First-principles data

formula; space group; case; method; remark; result; measured
MoS₂Se₂Ti; P6̄m2; -; PBE; -; calculated band gap 0.00 eV; -
AlIn₆Sb₇; R3; -3.6% equibiaxial strain in (0001), other strain components zero; PBE; -; "energy relative to the unstrained cell 29.64 meV/atom; mean in-plane stress, positive in tension -4.031 GPa"; -
cubic AlP; -; -; GFN1-xTB (tight binding); -; volume 21.5 Å³ per atom; -
ordered FeS₀.₅Se₀.₅; P6̄m2; at 6 gigapascals; PBEsol; -; change in volume -3.014 %; -
BGaNSb; P6̄m2; -; LDA; -; lowest optical phonon at the zone centre (negative if imaginary) -229.4 cm⁻¹; -
Ti3Ta2Ru4Cu; P4mm; +1.6% biaxial strain in the (001) plane, other dimensions held; PBEsol; -; "density of states within about 0.2 eV of the Fermi level 0.483 states/eV per atom; energy relative to the unstrained cell 11.64 meV/atom; mean in-plane stress, positive in tension 7.907 GPa"; -
rock-salt BaTe; Fm3̄m; -; PBE; -; "shear modulus (Hill average) 16.60 GPa; Young's modulus (Hill average) 41.68 GPa; elastic constant C11 66.82 GPa; elastic constant C12 9.16 GPa; elastic constant C44 11.28 GPa"; -
PtSe₄Sn; P3̄m1; -; PBEsol; doubtful: it includes the strain energy of another functional's geometry; energy of formation -0.34 eV per atom; -
AsBrTa; P6̄m2; at the lattice parameters of TaAsI; PBE+D3(BJ); -; "mean distance to the nearest neighbour 2.667 Å; mean distance from the Br site to its 3 nearest neighbours 2.701 Å"; -
Na4Mg2SeS3; Fmm2; +4.5% uniaxial strain along [010]; GW (G0W0 from PBE); -; calculated band gap 4.14 eV; -
InPbPt₅; P4/mmm; -; PBE; -; bulk modulus 151 GPa; -
α-N₄Si₃; P31c; -; PBE0; -; calculated smallest direct gap 6.921 eV; optical gap = 5.6 eV (powder, diffuse reflectance edge)
NbW; Cmmm; under uniaxial strain of +0.75% in the [010] direction; PBE; -; calculated band gap 0.00 eV; -
CN₂TaW₂; Amm2; -; PBE; -; density of states within about 0.2 eV of the Fermi level 0.337 states/eV per atom; -
PdNi; R-3m; -; PBEsol; -; "density of states within about 0.2 eV of the Fermi level 1.594 states/eV per atom; mean Fermi velocity 2.915 10⁵ m/s; spin polarisation near the Fermi level -76.22 %; largest spin moment on one atom 0.803 μB"; -
wurtzite MgTe; P6₃mc; under biaxial strain of -1.5% in the (101̄0) plane; PBE; without LO-TO splitting; top optical phonon 258 cm⁻¹; -
O₄RbScSi; P6₃; -; LDA; doubtful; hole mass (harmonic mean over directions) 2.529 m_e; -
TiSiO4; Cmmm; -; rigid-ion Morse (force field); -; volume 9.4 Å³ per atom; -
Ag₅CuSn₂; Pmm2; -; PET-MAD-S 1.6 (machine-learned potential); -; "shear modulus (Hill average) 21.97 GPa; Young's modulus (Hill average) 60.55 GPa"; -
ordered BaTi₀.₅Zr₀.₅O₃; P4/mmm; at 1.5 gigapascals; PET-OMAD-S (machine-learned potential); -; volume 13.5 Å³ per atom; -
Li2MnO2F; Cc; +2% biaxial strain in the (001) plane; PBEsol; doubtful: the gap is so narrow that the bands may be inverted; hole mass (harmonic mean over directions) 1.500 m_e; -
Al₃Cu₄Ru₃; Pm; at 5 gigapascals; PBEsol; -; calculated band gap 0.00 eV; -
CoFe₇; Immm; -; PBEsol; -; "lattice constant a 2.798 Å; lattice constant b 3.948 Å; lattice constant c 15.84 Å; density 8.540 g/cm³; mean distance to the nearest neighbour 2.419 Å; shortest distance from Fe to its first shell of neighbours 2.418 Å"; -
In₆SSe₅; -; two-dimensional (2D) nanosheet; rev-vdW-DF2; doubtful; electron affinity 4.76 eV; -